Al3NPSb [P3m1] | DFT-LDA | volume 18.4 Å³ per atom
HfZn2 [P6/mmm] | TM | volume 16.2 Å³ per atom [measured: HfZn2 (Fd-3m): volume = 16.34 Å³/atom (diffraction)]
fluorite-type strontium chloride [Fm-3m, #225], -1.6% uniaxial strain parallel to [110] | r2SCAN+D3(BJ) | volume 27.9 Å³ per atom [measured: unstrained SrCl2 (Fm-3m): volume = 28.23 Å³/atom (diffraction)]
tetragonal LiBTiO4 [I-4, #82] | PET-OMat-S (machine-learned potential) | volume 11.2 Å³ per atom
trigonal Sn2PtSe6 [P-31m, #162], (0001)-plane biaxial strain: +0.75% | DFT-LDA | volume 23.5 Å³ per atom
tetragonal Na2CdGeS4 [I-4, #82] | HSE06 hybrid DFT | volume 25.2 Å³ per atom
trigonal ordered MgS0.5Te0.5 [P3m1, #156], (0001)-plane biaxial strain: +1.5% | r2SCAN meta-GGA | volume 28.2 Å³ per atom
cubic Ir7In [Fm-3m, #225] | DFT (PBEsol) | volume 14.6 Å³ per atom
triclinic Cu2GaAlSe2S2 [P1, #1] | PET-OMat-S (machine-learned potential) | volume 20.5 Å³ per atom
NiSi2P3 [Imm2] | r2SCAN meta-GGA | volume 17.1 Å³ per atom
tetragonal Co2NiAl [P4/mmm, #123], external pressure of 6 GPa | BEEF-vdW | volume 11.2 Å³ per atom
monoclinic Li2ZnGeS2Se2 [C2, #5] | DFT-LDA | volume 20.2 Å³ per atom
tetragonal Lu3LiAl2 [P4/mmm, #123] | r2SCAN meta-GGA | volume 22.1 Å³ per atom
monoclinic ordered La3As1.5P0.5 [Cm, #8] | rev-vdW-DF2 | volume 33.1 Å³ per atom
orthorhombic BeCdO2 [Pmn2_1, #31] | BLYP | volume 11.0 Å³ per atom
zinc blende cadmium selenide | r2SCAN meta-GGA | volume 29.0 Å³ per atom [measured: CdSe (P63mc): volume = 28.05 Å³/atom (diffraction)]
monoclinic Ta6C5 [C2/m, #12] | HSE06 hybrid DFT | volume 11.9 Å³ per atom
Sn2CdO2Cl2 [C2/m] | DFT-LDA | volume 19.7 Å³ per atom
tetragonal La2ScAg3 [P4/mmm, #123] | mBEEF | volume 24.8 Å³ per atom
tetragonal ordered Zr2In0.5Ga0.5 [I422, #97] | r2SCAN meta-GGA | volume 21.7 Å³ per atom
triclinic Hg3Bi2I2 [P-1, #2] | vdW-DF3-opt2 | volume 38.2 Å³ per atom
tetragonal Ag2LaPtGa [I4mm, #107] | DFT (PBEsol) | volume 20.1 Å³ per atom
Al2Ga2Sb3P [Cmm2] | DFT (PBEsol) | volume 26.5 Å³ per atom
TiRuNiAl [F-43m] | HISS | volume 13.0 Å³ per atom